DFT (PBE) predicts that wurtzite AlSb (P63mc) (on the lattice of GaSb) has a calculated band gap E$_g$ of 1.0 eV. In the lab, unstrained AlSb (zincblende, F-43m) shows a band gap of 1.6 eV (0 K). SCAN predicts that GeSiO4 (C2221) (+3% biaxial strain in the (001) plane, other dimensions held) has a calculated band gap E$_g$ of 4.9 eV. r2SCAN meta-GGA predicts that ZnGeTi$_2$O$_6$ (R3, no. 146) (-2% (0001) biaxial strain) has a calculated band gap E$_g$ of 1.3 eV. DFT (PBEsol) predicts that Hf$_2$ZrNbO$_8$ (P$\bar{4}$m2, no. 115) (-1% (110) biaxial strain) has a calculated band gap E$_g$ of 0.0 eV. GLLB-SC predicts that ordered AlP$_{0.875}$As$_{0.125}$ (Cm, no. 8) has a calculated band gap E$_g$ of 1.2 eV. HSE06@PBE predicts that ordered Mg$_{0.5}$Hg$_{0.5}$S (R3m, no. 160) (under biaxial strain of +3% in the (0001) plane, other dimensions fixed) has a calculated band gap E$_g$ of 1.5 eV. DFT (PBEsol) predicts that cubic perovskite KMnF$_3$ (under biaxial strain of +2% in the (001) plane, other dimensions fixed) has a calculated band gap E$_g$ of 2.1 eV. DFT (PBEsol) predicts that TaSi$_2$Ge$_3$ (P3m1, no. 156) has a calculated band gap E$_g$ of 0.0 eV. GW (G0W0@PBEsol) predicts that zinc blende GeC (F$\bar{4}$3m, no. 216) (-0.75% (110) biaxial strain) has a calculated band gap E$_g$ of 2.2 eV. PBEsol+D3(BJ) gives zinc-blende CdS (F-43m) a calculated band gap E$_g$ of 1.3 eV. Experiment gives it a band gap of 2.4 eV (zincblende, 300 K, direct). GLLB-SC gives a freestanding sheet of ordered Ge$_{0.5}$Sn$_{0.5}$SSe (uniaxial strain ε$_{xx}$ = +2.4%, x ∥ shortest lattice vector) a calculated band gap E$_g$ of 1.1 eV. PBE0 gives CsInSeTe (Pmm2, no. 25) a calculated band gap E$_g$ of 1.4 eV. AM05 predicts that Ag$_2$CuTi (P4/mmm, no. 123) (under an applied pressure of 16 GPa) has a calculated band gap E$_g$ of 0.0 eV. DFT (PBE) predicts that HfCoNiSi$_2$ (I$\bar{4}$m2, no. 119) (-1.5% (100) biaxial strain) has a calculated band gap E$_g$ of 0.0 eV. DFT (PBE) predicts that MgFeO2 (R-3m) (-0.8% biaxial strain in the (0001) plane) has a calculated band gap E$_g$ of 0.0 eV. HSE06@PBE predicts that Li$_4$NCl (R$\bar{3}$m, no. 166) has a calculated band gap E$_g$ of 2.9 eV. RPBE gives ZnSiO3 (Cm) (+2% biaxial strain in the (001) plane) a calculated band gap E$_g$ of 1.1 eV. DFT (PBE) gives PdCo2RuGe2 (P-6m2) a calculated band gap E$_g$ of 0.0 eV. WC gives Y$_2$CuO$_4$ (I4/mmm, no. 139) (with the lattice vectors of Pr$_2$CuO$_4$) a calculated band gap E$_g$ of 0.0 eV. GLLB-SC predicts that In2SeS (P3m1) (at 3 GPa) has a calculated band gap E$_g$ of 1.3 eV. DFT (PBE) gives ordered Na$_{0.5}$Li$_{0.5}$NbO$_3$ (R3, no. 146) (under an applied pressure of 3 GPa) a calculated band gap E$_g$ of 3.2 eV. DFT (PBEsol) predicts that Hf3Nb2Al3 (P63/mcm) (on the lattice of Ti3Nb2Al3) has a calculated band gap E$_g$ of 0.0 eV. DFT (PBE) gives RuAuAg$_2$ (Pmm2, no. 25) a calculated band gap E$_g$ of 0.0 eV. HSE06 hybrid DFT gives ordered Hf$_{0.75}$Ti$_{0.25}$O$_2$ (I$\bar{4}$2m, no. 121) a calculated band gap E$_g$ of 5.0 eV. r²SCAN+rVV10+SOC gives TaNbCo$_3$Cu$_3$ (P$\bar{6}$m2, no. 187) (+2.4% (11$\bar{2}$0) biaxial strain) a calculated band gap E$_g$ of 0.0 eV. rev-vdW-DF2 predicts that Ge$_2$InSbTe$_5$ (P$\bar{3}$m1, no. 164) (under biaxial strain of +2.4% in the (0001) plane, other dimensions fixed) has a calculated band gap E$_g$ of 0.0 eV. rVV10 gives HfTa3CN3 (Amm2) a calculated band gap E$_g$ of 0.0 eV. BLYP gives CrMoN$_2$ (P$\bar{3}$m1, no. 164) ([1$\bar{1}$00] axis strained uniaxially by +0.75%) a calculated band gap E$_g$ of 0.0 eV. r2SCAN meta-GGA predicts that ordered Sn$_{0.2}$Ge$_{0.4}$Si$_{0.4}$ (Cm, no. 8) (+1.5% (001) biaxial strain) has a calculated band gap E$_g$ of 0.5 eV. PBE+D3(BJ) gives ordered W$_{0.5}$Mo$_{0.5}$S$_2$ (P$\bar{6}$m2, no. 187) ([11$\bar{2}$0] axis strained uniaxially by +1%) a calculated band gap E$_g$ of 0.8 eV. When unstrained W0.5Mo0.5S2 (alloy, P63/mmc) is measured, the band gap is 1.4 eV (photoluminescence at ambient conditions). GW (G0W0@PBE) gives α-alane (AlH$_3$) a calculated band gap E$_g$ of 4.2 eV. Experimentally, it has an optical gap of 3.72 eV (powder, UV-vis diffuse reflectance absorption edge). WC predicts that RuIrSi$_4$ (P4/mmm, no. 123) (+2% (110) biaxial strain) has a calculated band gap E$_g$ of 0.0 eV.